Simulation summary

* trigonal Hf₂VSSe₅ (P3m1, trigonal): DFT (PBEsol) total magnetic moment per atom 0.12 μ_B/atom
* hexagonal FeCo₅ (P6̄2m, hexagonal): DFT (PBEsol) total magnetic moment per atom 1.70 μ_B/atom
* rhombohedral Ta₂BeCo₃ (R3̄m, rhombohedral), cell parameters taken from Ta₂BeNb₃: HSE06 hybrid DFT total magnetic moment per atom 1.36 μ_B/atom
* cubic Na₂RuBr₆ (Fm3̄m, cubic): DFT (PBEsol) total magnetic moment per atom 0.22 μ_B/atom
* tetragonal FeGa₂Te₄ (P4̄2m, tetragonal), -1.2% uniaxial deformation along [001]: DFT (PBEsol) (remark: not the ground state) total magnetic moment per atom 0.56 μ_B/atom
* L12 MnNi3 (Pm-3m), +0.8% biaxial strain in the (001) plane: optB88-vdW total magnetic moment per atom 1.19 μ_B/atom; vs experimental value: unstrained MnNi3 (Pm-3m): saturation moment per atom 1.015 μB (ordered, annealed 3 weeks at 470 C, extrapolated to infinite field and 0 K, specific magnetization)
* trigonal VWS₃Se (P3m1, trigonal), cell parameters taken from TaWS₃Se: HSE06+D3(BJ) total magnetic moment per atom 0.17 μ_B/atom
* orthorhombic Cr₃Co₆In₂Ga (Immm, orthorhombic): vdW-DF-cx total magnetic moment per atom 0.77 μ_B/atom
* tetragonal MgTaCo₂ (P4/mmm, tetragonal): r2SCAN meta-GGA total magnetic moment per atom 0.33 μ_B/atom
* tetragonal FeCd₂Ag (P4/mmm, tetragonal), under biaxial strain of +3% in the (001) plane, other dimensions fixed: DFT-LDA total magnetic moment per atom 0.63 μ_B/atom
* rhombohedral LaBiRuAlO₆ (R3, rhombohedral), pressurized to 6 GPa: DFT (PBEsol) total magnetic moment per atom 0.10 μ_B/atom
* monoclinic NiCo₅ (P2/m, monoclinic): HISS (remark: doubtful: the cell isn't fully relaxed) total magnetic moment per atom 1.83 μ_B/atom
* orthorhombic TaTiPd₄Zn₂ (Cmmm, orthorhombic): optPBE-vdW total magnetic moment per atom 0.08 μ_B/atom
* ilmenite TiNiO₃ (R3̄, rhombohedral): vdW-DF2 (remark: not the ground state) total magnetic moment per atom 0.40 μ_B/atom; vs experimental value: saturation moment per atom 0.446 μB (in a saturating field, 1.5 K, pulsed-field magnetisation)
* tetragonal Fe₂CuAl₃ (P4/mmm, tetragonal): TM total magnetic moment per atom 0.03 μ_B/atom
* cubic MnGa (P2₁3, cubic): DFT-LDA total magnetic moment per atom 1.22 μ_B/atom